First-principles data

| crystal | symmetry | system | functional | remark | result | experiment |
|---|---|---|---|---|---|---|
| SnGeSeTe | R3m | (112̄0) surface plane, thickness t = 8.3 Å | r2SCAN+rVV10 | doubtful: it includes the strain energy of another functional's geometry | specific surface energy 0.4 J/m2 | - |
| In₂CS | R3m | (112̄0) surface plane, thickness t = 7.7 Å | DFT-PBEsol | - | conduction band minimum below the vacuum level 4.4 eV | - |
| Zn₃CdSe₂STe | Pmm2 | - | PBEsol+D3(BJ) | doubtful: it includes the strain energy of another functional's geometry | E_f -0.5 eV atom⁻¹ | - |
| C11b molybdenum disilicide | - | - | DFT-PBEsol | - | average volume per atom 13 Å^3/atom | volume 13.42 Å³/atom (diffraction) |